Simulation summary

formula & symmetry & case & method & remark & result & measured \\
\hline
hafnium(III) nitride (10$\bar{1}$0) & P6$_{3}$/mmc & 5.5 Å film & PBEsol & doubtful & DOS near E$_{F}$ (about ±0.2 eV) 0.332 states/eV per atom & - \\
fcc gold (001) & - & 10.2 Å film & PBE & - & DOS near E$_{F}$ (about ±0.2 eV) 0.227 states/eV per atom & - \\
NiSi2P3 & Imm2 & (100) surface, 10.5 Å film & r²SCAN & - & DOS near E$_{F}$ (about ±0.2 eV) 0.417 states/eV per atom & - \\
NbSiAs & - & (100)-cut slab, about 10 Å thick & r²SCAN & - & DOS near E$_{F}$ (about ±0.2 eV) 0.349 states/eV per atom & - \\
AlBN2 & - & (010) film, about 10 Å thick (on the ordered crystal's own axes), with In for the outermost Al & PBE+D4 & - & DOS near E$_{F}$ (about ±0.2 eV) 0.225 states/eV per atom & - \\
Zr$_{3}$C$_{2}$N (10$\bar{1}$0) & P$\bar{3}$1m & 9.7 Å film & PBEsol & - & DOS near E$_{F}$ (about ±0.2 eV) 0.437 states/eV per atom & - \\
CoNiAl$_{2}$ (001) & P2$_{1}$ & 13.7 Å film & LDA & - & DOS near E$_{F}$ (about ±0.2 eV) 0.696 states/eV per atom & - \\
hcp metallic silver (0001) & P6$_{3}$/mmc & 4.7 Å film & PBEsol & - & DOS near E$_{F}$ (about ±0.2 eV) 0.292 states/eV per atom & - \\
CaCo$_{2}$As$_{2}$ & I4/mmm & - & LDA & - & DOS near E$_{F}$ (about ±0.2 eV) 0.657 states/eV per atom; spin polarization P close to the Fermi level 14.81 %; maximum local spin moment 0.571 Bohr magnetons & ordered moment = 0.37 μB (for Co, 10 K, saturation magnetisation) \\
BaAl$_{4}$ (100) & I4/mmm & 9.1 Å film & r²SCAN & doubtful & DOS near E$_{F}$ (about ±0.2 eV) 0.456 states/eV per atom & - \\
MgPt$_{2}$Al (001) & P2$_{1}$ & 10.0 Å film & rev-vdW-DF2 & doubtful & DOS near E$_{F}$ (about ±0.2 eV) 0.406 states/eV per atom & - \\
HfTaC$_{2}$ (11$\bar{2}$0) & R$\bar{3}$m & 4.8 Å film & PBEsol & - & DOS near E$_{F}$ (about ±0.2 eV) 0.466 states/eV per atom & - \\
rock-salt indium mononitride & - & - & LDA & - & DOS near E$_{F}$ (about ±0.2 eV) 0.041 states/eV per atom & - \\
face-centered cubic zinc metal (001) & - & 5.8 Å film & PBEsol & doubtful: the k-mesh, or the interpolation on it, may be too coarse & DOS near E$_{F}$ (about ±0.2 eV) 0.389 states/eV per atom & - \\
CaPd$_{2}$Ge$_{2}$ (100) & I4/mmm & 8.7 Å film & PBE & - & DOS near E$_{F}$ (about ±0.2 eV) 0.575 states/eV per atom & - \\
WMo$_{2}$SnTe$_{8}$ & Pm & 2D slab, 2 layers & LDA & - & DOS near E$_{F}$ (about ±0.2 eV) 0.480 states/eV per atom & - \\
Al$_{2}$Cu (001) & C2/m & 4.5 Å film & PBEsol & - & DOS near E$_{F}$ (about ±0.2 eV) 0.437 states/eV per atom & - \\
HfWTe$_{8}$ (110) & P422 & 9.3 Å film & PBE & - & DOS near E$_{F}$ (about ±0.2 eV) 0.461 states/eV per atom & - \\
InBP$_{2}$ & R3m & - & LDA & - & DOS near E$_{F}$ (about ±0.2 eV) 0.102 states/eV per atom & - \\
titanium(IV) carbide & - & (001)-cut slab, about 13 Å thick, with Hf for the outermost Ti & PBE & - & DOS near E$_{F}$ (about ±0.2 eV) 0.176 states/eV per atom & - \\
ZrMoIr$_{2}$Si$_{2}$ (100) & Pmn2$_{1}$ & 7.6 Å film & r²SCAN & - & DOS near E$_{F}$ (about ±0.2 eV) 0.679 states/eV per atom & - \\
Ta$_{2}$NbGe$_{6}$ & C222 & - & PBEsol & - & DOS near E$_{F}$ (about ±0.2 eV) 0.391 states/eV per atom & - \\
CoNiSi$_{2}$ & Pmm2 & - & PBEsol & - & DOS near E$_{F}$ (about ±0.2 eV) 0.405 states/eV per atom; avg. Fermi velocity v$_{F}$ 3.695 10⁵ m/s; spin polarization P close to the Fermi level -18.33 %; maximum local spin moment 0.256 Bohr magnetons & - \\
NiPdSi$_{2}$ (100) & P2$_{1}$ & 4.5 Å film & r²SCAN & - & DOS near E$_{F}$ (about ±0.2 eV) 0.384 states/eV per atom & - \\
MnFe2 & P-3m1 & (10-10) surface, 6.8 Å film & r²SCAN & - & DOS near E$_{F}$ (about ±0.2 eV) 0.828 states/eV per atom; spin polarization P close to the Fermi level -9.58 %; maximum local spin moment 3.608 Bohr magnetons & - \\
Fe$_{2}$CoPd (110) & P4/mmm & 7.8 Å film & PBE & - & DOS near E$_{F}$ (about ±0.2 eV) 0.853 states/eV per atom; spin polarization P close to the Fermi level -60.63 %; maximum local spin moment 2.980 Bohr magnetons & - \\
dihafnium sulfide (10$\bar{1}$0) & P6$_{3}$/mmc & 11.6 Å film & PBEsol & - & DOS near E$_{F}$ (about ±0.2 eV) 0.717 states/eV per atom & - \\
PbBi & - & (010)-cut slab, about 13 Å thick (on the ordered crystal's own axes) & PBE+D3(BJ) & - & DOS near E$_{F}$ (about ±0.2 eV) 0.498 states/eV per atom & - \\
NiFe & R$\bar{3}$m & - & PBEsol & doubtful & DOS near E$_{F}$ (about ±0.2 eV) 0.972 states/eV per atom; spin polarization P close to the Fermi level -41.68 % & - \\
CoCuAl (110) & F$\bar{4}$3m & 9.8 Å film & PBE & - & DOS near E$_{F}$ (about ±0.2 eV) 1.005 states/eV per atom; spin polarization P close to the Fermi level -42.03 %; maximum local spin moment 1.251 Bohr magnetons & - \\
Sc2ZnAl & Fm-3m & - & BLYP & - & DOS near E$_{F}$ (about ±0.2 eV) 0.622 states/eV per atom; avg. Fermi velocity v$_{F}$ 3.262 10⁵ m/s & - \\
TaIrSi (010) & Pnma & 3.8 Å film & optB88-vdW & - & DOS near E$_{F}$ (about ±0.2 eV) 0.788 states/eV per atom & - \\